{"compound": "Ag2ZrTeO6", "space_group": "R3", "method": "HSE06", "density [g/cc]": 6.203, "average nearest-neighbor distance [Å]": 2.037, "a-axis length [Å]": 5.464, "lattice parameter c [Å]": 16.48, "mean Zr-site bond distance (CN = 6) [Å]": 2.107}
{"compound": "InGa2Al3Sb6", "space_group": "P3m1", "system": "-1% biaxial strain in the (11-20) plane", "method": "EV93", "calculated bandgap [eV]": 0.4}
{"compound": "Na2AcLaSe4", "space_group": "P2/m", "method": "GGA-PBEsol", "aggregate shear-wave velocity VS [km s⁻¹]": 1.949, "Debye temperature derived from elastic moduli [K]": 210.6}
{"compound": "Li2HgSnSeTe3", "space_group": "Cm", "method": "r²SCAN", "aggregate shear-wave velocity VS [km s⁻¹]": 1.504, "Debye temperature derived from elastic moduli [K]": 159.2}
{"compound": "Au2CuSbS4", "space_group": "I-42m", "method": "r²SCAN", "calculated bandgap [eV]": 0.0}
{"compound": "Cs2NaFeCl6 double perovskite", "space_group": "Fm-3m", "system": "[001]–[110] shear strain: +0.75%", "method": "revTPSS", "max. atomic spin moment ms [Bohr magnetons]": 3.919, "observed": "unstrained Cs2NaFeCl6 (Fm-3m): ordered moment = 3.4 μB (for Fe, 1.5 K, neutron powder diffraction)"}
{"compound": "K3ZnF6", "space_group": "P-1", "system": "+1.5% biaxial strain parallel to (001)", "method": "HSE06", "total energy per atom referenced to zero strain [meV per atom]": 0.932, "mean biaxial stress (tension positive) [GPa]": 0.616}
{"compound": "SrAuIn2Ge", "space_group": "I4mm", "system": "-0.5% uniaxial deformation along [110]", "method": "LDA", "average DOS within approximately ±0.2 eV of the Fermi level [states/eV per atom]": 0.243, "total energy per atom referenced to zero strain [meV per atom]": 0.153, "applied uniaxial stress (σ > 0 for tension) [GPa]": -0.426}
{"compound": "CsRbK2ZnSb2", "space_group": "R3m", "system": "on the lattice of CsRbK2ZnAs2", "method": "PET-OMat-S (machine-learned potential)", "remark": "without LO-TO splitting", "ω_max(Γ) [cm^-1]": 308}
{"compound": "Rb2LaYTe4", "space_group": "P2/m", "method": "r²SCAN", "V/N [Å3/atom]": 40}
{"compound": "ordered GaTe0.5S0.5", "space_group": "R3m", "method": "PET-MAD-S 1.6 (machine-learned potential)", "remark": "doubtful: it relaxed to a cell whose proportions differ from the given one's by over 8%", "K0 [GPa]": 33}
{"compound": "HgHCl", "space_group": "P1", "method": "r2SCAN+D3(BJ)", "formation energy [eV/atom]": -0.4}